DFT results

Within r²SCAN, hexagonal CoSiTi (P$\bar{6}$2m) is found to have a cell parameter a of 5.972 Å, a c-axis length of 3.703 Å, a calculated density of 5.875 g/cm3 and an average distance from each atom to its closest neighbor of 2.398 Å.

cubic RhSr$_2$ (Fm$\bar{3}$m) was studied in r²SCAN, where its average volume per atom equals 32 Å³ per atom.

Within PET-OMat-S+D3(BJ) (machine-learned potential), orthorhombic O$_3$PtSr (Cmcm) is found to have a bulk modulus of 154 GPa.

Within r²SCAN+SOC, TiCuAl (P4/nmm) is found to have a N(E) within ~0.2 eV of E$_F$ of 0.608 states/eV per atom.

Within HLE17, trigonal As$_2$BGa$_2$Sb (P3m1) is found to have a m$_e$* of 0.06 m_0.

beta-tellurium(VI) oxide (under biaxial strain of -3% in the (11$\bar{2}$0) plane) was studied in HSE06, where its calculated band gap E$_g$ equals 3.3 eV. Experimentally, unstrained TeO3 (R-3c) has a band gap of 3.1 eV (reanalysis of a published diffuse reflectance spectrum).

Within HSEsol, Ti3VCN3 (R3m) is found to have a calculated band gap E$_g$ of 0.0 eV.

Within r²SCAN, Ba3MoO6 (C2/m) (+1.5% biaxial strain in the (001) plane) is found to have a static ε$_r$ of 45.